DFT results

We ran r2SCAN meta-GGA on RuIrGe2 in P4/mmm (on the lattice of RuNiGe2) and found that its DOS near EF (about ±0.2 eV) is 0.572 states/eV per atom, its ⟨vF⟩ is 4.185 10⁵ m/s, its orientationally averaged unscreened plasma frequency is 6.744 eV, its in-plane Drude plasma frequency is 6.746 eV, its Drude plasma frequency for light polarized along c is 6.742 eV and its ρ0λ averaged over transport directions is 8.570 10⁻¹⁶ Ω m².
We ran r2SCAN meta-GGA on orthorhombic AgInSb in Ima2, No. 46 and found that its DOS near EF (about ±0.2 eV) is 0.419 states/eV per atom, its orientationally averaged unscreened plasma frequency is 5.975 eV and its ρ0λ averaged over transport directions is 12.93 10⁻¹⁶ Ω m².
We ran HSE06 hybrid DFT on InBiS2 in P2/c and found that its DOS near EF (about ±0.2 eV) is 0.093 states/eV per atom.
We ran r²SCAN+rVV10 on rhombohedral TaSe2 in R-3m, No. 166 ([1-100], [11-20] shear strain component = +1.12%) and found that its DOS near EF (about ±0.2 eV) is 0.531 states/eV per atom and its ⟨vF⟩ is 5.060 10⁵ m/s.
When monoclinic InAl3N3As in Pm, No. 6 (pressurized to 16 GPa) is calculated with rMS-RPBEl, the DOS near EF (about ±0.2 eV) is 0.061 states/eV per atom.
When tetragonal Ti2Ag in I4/mmm, No. 139 (uniaxial strain ε = -2% along [100]) is calculated with r2SCAN meta-GGA, the DOS near EF (about ±0.2 eV) is 0.692 states/eV per atom, the ⟨vF⟩ is 3.364 10⁵ m/s, the strain energy Es is 2.766 meV/atom and the uniaxial tensile stress (negative in compression) is -2.136 GPa.
We ran BEEF-vdW on rhombohedral GaSb in R-3m, No. 166 (uniaxial strain ε = -2% along [0001]) and found that its DOS near EF (about ±0.2 eV) is 0.058 states/eV per atom, its strain energy Es is 3.308 meV/atom and its uniaxial tensile stress (negative in compression) is -1.638 GPa.
When L10 FePt in P4/mmm, No. 123 (in the RuPt lattice) is calculated with DFT (PBEsol), the DOS near EF (about ±0.2 eV) is 0.654 states/eV per atom, the ⟨vF⟩ is 5.072 10⁵ m/s, the spin polarisation in the vicinity of the Fermi level is -39.76 % and the largest local magnetic moment (spin contribution) is 2.969 μ_B. In experiments on FePt (P4/mmm), the ordered moment is 2.8 μB (for Fe, by neutron diffraction, on a bulk sample).